Computed values

formula & space group & method & quasiparticle band gap from QSGW including vertex corrections [eV] & lowest direct QP bandgap (QSGW incl. vertex correction) [eV] & expt. \\
\hline
CdZnP₄ & Pc & QSGW with the vertex & 2.31 & 2.65 & - \\
rock-salt CsH & - & QSGW with the vertex & 4.59 & 4.59 & band gap = 4.4 eV (at zero pressure) \\
LaGa₃O₆ & C2/c & QSGW with the vertex & 6.42 & 6.55 & - \\
Bi₂HfO₄S & P4/mmm & QSGW with the vertex & 2.06 & 2.56 & - \\
Ag2TaNbO6 & R3 & QSGW with the vertex & 4.19 & 4.19 & - \\
zinc-blende CdTe & F4̄3m & QSGW with the vertex & 1.83 & 1.83 & band gap = 1.5 eV (sphalerite, at Γ), band gap = 1.44 eV \\
AgGa₂Si₂AsP₄ & C2 & QSGW with the vertex & 1.85 & 2.10 & - \\
α-AgGaO₂ & R3̄m & QSGW with the vertex & 2.70 & 4.34 & optical gap = 2.38 eV (optical onset); AgGaO2 (Pna21): band gap = 2.19 eV (powder) \\
MgP₄ & P4₁2₁2 & QSGW with the vertex & 2.34 & 2.37 & - \\
Be₂SeS & Pmn2₁ & QSGW with the vertex & 4.36 & 4.39 & - \\
Sr₃PbSe₂S₂ & P4/mmm & QSGW with the vertex & 2.33 & 2.33 & - \\
CdSiP₂ chalcopyrite & - & QSGW with the vertex & 2.25 & 2.25 & band gap = 2.2 eV, smallest direct gap = 2.75 eV (chalcopyrite, 300 K, electroreflectance) \\
ZnBeS₂ & I4̄2d & QSGW with the vertex & 5.00 & 5.00 & - \\
K₂Se₃ & Cmc2₁ & QSGW with the vertex & 2.28 & 2.39 & - \\
ZnGaAsS & R3m & QSGW with the vertex & 2.38 & 2.38 & - \\
ZnGeN₂ & P4̄m2 & QSGW with the vertex & 3.08 & 3.08 & ZnGeN2 (Pna21): band gap = 3.2 eV (powder, diffuse reflectance at room temperature), band gap = 3.2 eV \\
SnGeTeSe & R3m & QSGW with the vertex & 0.68 & 0.68 & - \\
Cs4Cd3Te7 & Cm & QSGW with the vertex & 1.72 & 1.78 & - \\
TiSi₂O₆ & C2 & QSGW with the vertex & 8.39 & 8.46 & - \\
zinc-blende BP & - & QSGW with the vertex & 2.25 & 4.62 & band gap = 2.0 eV (zinc blende); BP (F-43m): smallest direct gap = 4.25 eV (film, photo- and electroreflectance) \\